First-principles data

When Al2Mg2S3Te2 (P-3m1) ((0001) biaxial strain, ε = -2.4%) is calculated with rVV10, the calculated min. direct gap is 2.552 eV.
We ran HISS on MgLa2SnO6 (R-3) (+1.6% uniaxial strain along [0001]) and found that its calculated min. direct gap is 7.406 eV, its energy difference ΔE with respect to the unstrained lattice is 2.330 meV per atom and its uniaxial tensile stress (negative in compression) is 3.621 GPa.
When IrAgRb2Cl6 (I4/m) is calculated with DFT (LDA), the calculated min. direct gap is 1.059 eV.
When Mo3S5Te (P31m) is calculated with mTASK, the calculated min. direct gap is 0.978 eV.
We ran DFT-HSE06 on GaCu2BS4 (I-4) and found that its calculated min. direct gap is 3.099 eV.
When SnGe12Si3 (P3m1) is calculated with HISS, the calculated min. direct gap is 0.550 eV and the directional harmonic mean hole mass ⟨1/mh*⟩⁻¹ is 0.182 m₀.
We ran WC on Hg2CuBS4 (I-4) (-0.75% axial strain in the [100] direction) (remark: doubtful: the gap is so narrow that the bands may be crossed or inverted) and found that its calculated min. direct gap is 0.121 eV.
When YLaO3 (P3m1) ((0001) biaxial strain, ε = -2.25%) is calculated with sX-LDA, the calculated min. direct gap is 5.740 eV.
When ZnNaRbS2 (C2/c) (+5.4% shear deformation between [010] and [100]) is calculated with DFT-HSE06, the calculated min. direct gap is 3.388 eV.
When InSbO3 (R3m) is calculated with DFT (LDA), the calculated min. direct gap is 3.408 eV.
When GeTiO4 (C2221) (in the GeSiO4 lattice) is calculated with HSE03, the calculated min. direct gap is 5.686 eV.
When LuLiC2O6 (R-3) (+0.8% axial strain in the [0001] direction) is calculated with r2SCAN+D4, the calculated min. direct gap is 5.668 eV.
When Hg2CdMgSe4 (I-42m) is calculated with GW (G₀W₀@r2SCAN), the calculated min. direct gap is 1.097 eV.
When MgCd2ZnTe4 (P-42m) is calculated with DFT-HSE06, the calculated min. direct gap is 2.011 eV and the directional harmonic mean hole mass ⟨1/mh*⟩⁻¹ is 0.281 m₀.
We ran N12-SX on WCdBa2O6 (I4/m) (pressurized to 6 GPa) and found that its calculated min. direct gap is 5.019 eV.
When Si3Ge2Sn (I-4m2) (-3.6% uniaxial strain along [001]) is calculated with revM06, the calculated min. direct gap is 1.614 eV.
When Ba2Te2SeS (P1) ((001) biaxial strain, ε = -2.4%) is calculated with vdW-DF-cx, the calculated min. direct gap is 0.777 eV.
When Mg2BaSb2 (Fddd) is calculated with mBJ, the calculated min. direct gap is 1.032 eV.
We ran DFT-PBEsol on cubic CaF2 (+1.5% [110] uniaxial strain, lateral dimensions fixed) and found that its calculated min. direct gap is 7.383 eV. Experimentally, unstrained CaF2 (fluorite, Fm-3m) has a smallest direct gap of 11.7 eV (single crystal, Γ15-Γ1 interband transition, above exciton peak, reflection spectra).
When NaHS (I4/m) ((001) biaxial strain, ε = +1.2%) is calculated with evGW0@r2SCAN, the calculated min. direct gap is 5.391 eV.
When ZnHgSeS (Cc) (+1.2% axial strain in the [010] direction) is calculated with DSH, the calculated min. direct gap is 1.473 eV.
We ran DFT (LDA) on Li2TlGaSe4 (I-4) and found that its calculated min. direct gap is 1.215 eV.
We ran DFT-HSE06 on BeZn2Se3 (P3m1) and found that its calculated min. direct gap is 3.036 eV.
We ran HISS on Cu2GeS2Se (Imm2) (remark: doubtful) and found that its calculated min. direct gap is 1.252 eV.
We ran DFT-HSE06 on ScLiC (F-43m) and found that its calculated min. direct gap is 1.730 eV and its directional harmonic mean hole mass ⟨1/mh*⟩⁻¹ is 0.931 m₀.
We ran optPBE-vdW on SiP (R-3m) (pressurized to 3 GPa) and found that its calculated min. direct gap is 1.864 eV. Measurements on SiP (Cmc21) at ambient pressure find a band gap of 1.71 eV.
We ran r2SCAN+D3(BJ)-ATM on MoNa3O3F3 (R3) ((0001) biaxial strain, ε = -4.5%) and found that its calculated min. direct gap is 4.690 eV.
We ran AM05 on CaZn7S5Se3 (P3m1) and found that its calculated min. direct gap is 1.395 eV.
When Mg3BN3 (P4/mmm) (+1.2% axial strain in the [110] direction) is calculated with DFT (LDA), the calculated min. direct gap is 0.423 eV.
We ran AK13 on TlSrO6I (P312) and found that its calculated min. direct gap is 2.776 eV.
When AlPS4 (I-4) ((001) biaxial strain, ε∥ = +1.5%, ε⊥ = 0) is calculated with B1WC, the calculated min. direct gap is 3.805 eV.
When NbAlO4 (P2/c) ((100) biaxial strain, ε = -2%) is calculated with SCAN0, the calculated min. direct gap is 6.017 eV.